DFT results

Calculations on ZrV4W [F-43m] (at 3 GPa) with SevenNet-l3i5 (machine-learned potential) yield a lowest zone-centre optic mode frequency (negative when imaginary) of 64.80 1/cm.
With DFT-LDA, we obtain for LiAgGeO3 [P212121] (remark: doubtful: it includes the strain energy of another functional's geometry) a ΔH_mix relative to Ag2GeO3 (P212121) and Li2GeO3 (P212121) of -10.14 meV atom⁻¹.
Calculations on Si2CN4 [Aea2] (+0.5% biaxial strain in the (001) plane) with r²SCAN yield a calculated smallest direct gap of 4.961 eV.
Calculations on Hf3Ga5 [Pmmm] with PET-MAD-S 1.6 (machine-learned potential) (remark: without LO-TO splitting) yield a highest optical phonon frequency at Γ of 219 1/cm.
Calculations on CuAl3P2Se2 [P-4m2] (+2% biaxial strain in the (001) plane) with r²SCAN yield a strain energy of 5.760 meV atom⁻¹ and a mean in-plane stress σ_∥ (positive = tensile) of 2.153 GPa.
With HSE, we obtain for TaNb2Au6Pb3 [Cmmm] an average volume per atom of 20.3 Å³/atom.
Calculations on ordered Ga0.75Al0.25As0.5Sb0.5 [R3m] with GGA-PBEsol (remark: without LO-TO splitting) yield a highest optical phonon frequency at Γ of 355 1/cm.
Calculations on Ca6SnO8 [Fm-3m] with DFT-LDA yield an elastic stiffness c44 of 71.21 GPa, a ν_H of 0.235, a speed of sound (longitudinal, polycrystalline) of 7.494 km/s, an isotropic aggregate V_S of 4.412 km/s and a Θ_D (elastic) of 606.8 K.
With r²SCAN, we obtain for MnNiO2 [Cmmm] (at 8 GPa) (remark: without LO-TO splitting) a highest optical phonon frequency at Γ of 536 1/cm.
With Hartree-Fock, we obtain for Rb2MnSnS4 [I-42m] a total magnetic moment per atom of 0.00 μB/atom.
With GGA-PBEsol, we obtain for SrCaBeP2 [Cmc2_1] a CBM effective mass of 0.40 m₀.
With GGA-PBEsol, we obtain for ordered InAs0.5Sb0.5 [R-3m] (remark: without LO-TO splitting) a highest optical phonon frequency at Γ of 128 1/cm.
Calculations on ordered Rb0.5K1.5Se [P-4m2] with optPBE-vdW yield a CBM effective mass of 0.32 m₀.
With r²SCAN, we obtain for WTi5 [R32] a lowest zone-centre optic mode frequency (negative when imaginary) of 73.57 1/cm.
With r²SCAN, we obtain for SrCuTeF [P4/nmm] (remark: doubtful: two programs disagree under PBEsol; without LO-TO splitting) a highest optical phonon frequency at Γ of 272 1/cm.
Calculations on ordered Na0.5Li0.5AuF4 [C2/m] (+3.6% biaxial strain in the (001) plane) with evGW@r²SCAN yield a calculated smallest direct gap of 8.177 eV.
With r²SCAN, we obtain for Li2MgGeTe4 [I-4] (-1% biaxial strain in the (001) plane) a calculated band-gap energy of 1.48 eV.
Calculations on AlTe [R3m] (at 6 GPa) with HSE06+D3(BJ) yield a calculated smallest direct gap of 2.725 eV.
Calculations on ScMo5 [Cmmm] with PET-MAD-S 1.6 (machine-learned potential) yield an average volume per atom of 16.3 Å³/atom.
Calculations on Si3C [P6_3mc] with GGA-PBEsol yield a phonon-limited basal-plane resistivity at room temperature of 30.48 μΩ·cm, a phonon-limited electrical resistivity ρ_c at room temperature of 64.53 μΩ·cm, a total EPC strength λ of 0.377 and an electronic mean free path ℓ at room temperature of 7.762 nm.
Calculations on TiTaRe2Mo4 [R-3m] with rVV10 (remark: doubtful: it includes the strain energy of another functional's geometry) yield a heat of formation of -0.15 eV per atom.
Calculations on ordered Ba0.5Sr0.5GaAl [P4mm] with HSE12 yield an electronic density of states near the Fermi level (within about 0.4 eV) of 0.198 states/eV per atom.
With GW (G0W0@r²SCAN), we obtain for SrZnOTe [P6_3mc] a calculated smallest direct gap of 3.260 eV.
In the lab, unstrained LaCuO3 (R-3c) shows a volume of 11.54 Å³/atom (diffraction). Calculations on LaCuO3 [R-3c] (-1.2% uniaxial strain along [0001]) with PET-OMat-S (machine-learned potential) yield an average volume per atom of 11.7 Å³/atom.